Simulation summary

NiTi<sub>2</sub>W<sub>3</sub> (space group C2)
functional: EAM (force field)
remark: doubtful
cell volume per atom: 16.0 Å^3/atom

F<sub>6</sub>MoSr (space group R-3)
functional: DFT (r2SCAN)
density of states N(E) averaged over approximately E<sub>F</sub> ± 0.2 eV: 0.982 states/eV per atom
near-E<sub>F</sub> spin polarization: 100 %
maximum site-projected spin moment: 1.747 μ_B

AgAuSe<sub>4</sub>SiZn (space group I-4)
functional: HLE16
directional harmonic mean hole mass ⟨1/m<sub>h</sub>*⟩⁻¹: 1.012 mₑ

Sc5HfAg4 (space group P4/mmm)
functional: MGGAC
density of states N(E) averaged over approximately E<sub>F</sub> ± 0.2 eV: 0.827 states/eV per atom

carbon dioxide-III, at 8 GPa
functional: OFR2
theoretical minimum direct band gap: 7.352 eV

CdLi<sub>2</sub>S<sub>2</sub>Se<sub>2</sub>Si (space group C2)
functional: DFT-PBEsol
directional harmonic mean hole mass ⟨1/m<sub>h</sub>*⟩⁻¹: 1.314 mₑ
Voigt–Reuss–Hill shear modulus: 16.77 GPa
E<sub>VRH</sub>: 44.38 GPa
Hill-averaged Poisson ratio: 0.323
longitudinal wave velocity of the polycrystalline aggregate: 4.215 km/s

NiSb<sub>2</sub>W (space group P6<sub>3</sub>/mmc)
functional: DFT (r2SCAN)
density: 10.77 g/cm3
mean nearest-neighbor separation: 2.614 angstrom
lattice parameter a: 3.787 angstrom
lattice parameter c: 12.07 angstrom
average distance from the Sb site to its 6 nearest neighbors: 2.659 angstrom

O<sub>3</sub>SeZn<sub>4</sub> (space group I-42m)
functional: MACE-MPA-0 (machine-learned potential)
ΔE<sub>f</sub>: -1.26 eV atom⁻¹

HfZr2S2Se4 (space group P3m1)
functional: rev-vdW-DF2
Voigt–Reuss–Hill shear modulus: 24.47 GPa
E<sub>VRH</sub>: 59.45 GPa
elastic stiffness c11: 117.9 GPa
elastic stiffness c12: 23.36 GPa
elastic stiffness c13: 9.12 GPa

AgCu (space group P2<sub>1</sub>/m), +0.75% uniaxial deformation along [001]
functional: DFT (r2SCAN)
cell volume per atom: 14.5 Å^3/atom

CrPd9Ag2 (space group P4/mmm), spins alternating (110) planes
functional: DFT (r2SCAN)
density of states N(E) averaged over approximately E<sub>F</sub> ± 0.4 eV: 1.015 states/eV per atom
maximum site-projected spin moment: 3.399 μ_B
energy difference ΔE relative to the ferromagnetically initialised solution: -77.70 meV per Cr atom

AlAsPSb (space group R3m)
functional: vdW-DF-C09
ΔE<sub>f</sub>: 0.12 eV atom⁻¹

BGa<sub>2</sub>N<sub>2</sub>Sb (space group P3m1)
functional: rev-vdW-DF2
cell volume per atom: 14.2 Å^3/atom

AuLaO<sub>2</sub> (space group Pnnm)
functional: DD-RSH-CAM
theoretical electronic band gap: 4.02 eV

barium oxide (space group P6<sub>3</sub>mc)
functional: DFT (LDA)
cell volume per atom: 23.2 Å^3/atom

Ni<sub>7</sub>Ta (space group Fm-3m)
functional: DFT-PBEsol
density of states N(E) averaged over approximately E<sub>F</sub> ± 0.2 eV: 1.330 states/eV per atom

C<sub>3</sub>H<sub>12</sub>AlN (space group R3m), biaxially strained by +3.6% in the (11-20) plane
functional: DFT (r2SCAN)
average electron effective mass: 1.47 mₑ

gamma-gallium selenide, at 4.5 GPa
functional: HSE06+D3
theoretical electronic band gap: 1.46 eV
measured: GaSe (R3m) at ambient pressure: band gap 2.0 eV

HfO<sub>8</sub>Si<sub>3</sub> (space group P2/m)
functional: DFT-PBEsol
cell volume per atom: 9.0 Å^3/atom

HgMgTe<sub>3</sub>Zn (space group Imm2)
functional: hybrid DFT (HSE06)
ΔE<sub>f</sub>: -0.63 eV atom⁻¹

Cr<sub>2</sub>Ga<sub>2</sub>Se<sub>5</sub> (space group P-3m1)
functional: rVV10
Hill-averaged Poisson ratio: 0.309

Li<sub>2</sub>S<sub>2</sub>SeSn (space group Cmc2<sub>1</sub>)
functional: DFT-PBEsol
directional harmonic mean hole mass ⟨1/m<sub>h</sub>*⟩⁻¹: 0.635 mₑ
Voigt–Reuss–Hill shear modulus: 12.08 GPa
E<sub>VRH</sub>: 32.09 GPa
Hill-averaged Poisson ratio: 0.328
longitudinal wave velocity of the polycrystalline aggregate: 3.787 km/s

HfLu<sub>5</sub>N<sub>6</sub> (space group C2/m)
functional: PET-OMat-S (machine-learned potential)
remark: without LO-TO splitting
ω<sub>max</sub>(Γ): 574 cm^-1

GeTiS2Te2 (space group P-3m1)
functional: r²SCAN+rVV10
density of states N(E) averaged over approximately E<sub>F</sub> ± 0.2 eV: 0.292 states/eV per atom